DFT results

Calculations on Li4S4Zr (I-42m) with OFR2 (remark: doubtful: the cell isn't fully relaxed) yield a formation energy per atom of -1.41 eV atom⁻¹.

With r²SCAN, we obtain for ZrTa2Pd3Zn6 (Imm2) a formation energy per atom of -0.26 eV atom⁻¹.

With r²SCAN+D3(BJ)-ATM, we obtain for Y3LuSb2Te2 (Cm) a formation energy per atom of -1.49 eV atom⁻¹.

Calculations on Hf2Se3Te (Cm) with r²SCAN+D3(BJ) yield a formation energy per atom of -1.40 eV atom⁻¹.

Calculations on Ag2MgSSe3Si (Cm) with BLYP yield a formation energy per atom of -0.61 eV atom⁻¹.

With HSE06, we obtain for MgZr3P (Pm-3m) a formation energy per atom of -0.45 eV atom⁻¹.

As measured, In2Zr (I41/amd) has a formation enthalpy of -114.6 kJ/mol, or -0.3959 eV/atom (298 K, drop solution calorimetry in liquid aluminium). Calculations on In2Zr (Fddd) with OFR2 yield a formation energy per atom of -0.16 eV atom⁻¹.

With MACE-MPA-0 (machine-learned potential), we obtain for AlC2SbZr4 (P-6m2) a formation energy per atom of -0.76 eV atom⁻¹.

With PBEsol, we obtain for CdCsP (P63/mmc) a formation energy per atom of -0.34 eV atom⁻¹.

Calculations on PdP2 (C2/c) with LDA (remark: doubtful: it includes the strain energy of another functional's geometry) yield a formation energy per atom of -0.49 eV atom⁻¹.

With r²SCAN+SOC, we obtain for Ru5Ag3 (Amm2) a formation energy per atom of 0.56 eV atom⁻¹.

Calculations on C2GePb5 (P3m1) with TM yield a formation energy per atom of 0.81 eV atom⁻¹.

Calculations on O4PtSi (P2/m) with MACE-MPA-0 (machine-learned potential) (remark: doubtful) yield a formation energy per atom of -1.59 eV atom⁻¹.

Calculations on Br3PSr3 (Pm-3m) with HSE06 (remark: doubtful: it includes the strain energy of another functional's geometry) yield a formation energy per atom of -2.01 eV atom⁻¹.

Calculations on I2OS (P21/m) with r²SCAN+D3(BJ)-ATM yield a formation energy per atom of -0.47 eV atom⁻¹.

With optB88-vdW, we obtain for S2Se4Sn3 (P3m1) (remark: doubtful: it includes the strain energy of another functional's geometry) a formation energy per atom of -0.38 eV atom⁻¹.

Calculations on IrWO4 (I41md) with HSE06 yield a formation energy per atom of -1.40 eV atom⁻¹.

Calculations on NPtTa3 (Pm-3m) with SevenNet-0 (machine-learned potential) yield a formation energy per atom of -0.74 eV atom⁻¹.

With PBEsol, we obtain for Mg2SeTe (P4/mmm) a formation energy per atom of -0.99 eV atom⁻¹.

With MACE-MPA-0 (machine-learned potential), we obtain for Ba4CuPt2Sb4Zn (Imm2) a formation energy per atom of -0.84 eV atom⁻¹.

With PET-OMat-S (machine-learned potential), we obtain for Co3Fe6Ge2Si (C2/m) a formation energy per atom of -0.15 eV atom⁻¹.

Calculations on AlPSeZn (R3m) with PBEsol yield a formation energy per atom of -0.62 eV atom⁻¹.

With PBEsol, we obtain for AgLu3O6 (P-1) a formation energy per atom of -2.74 eV atom⁻¹.

With HSE06, we obtain for Al3B2As5 (Imm2) a formation energy per atom of -0.26 eV atom⁻¹.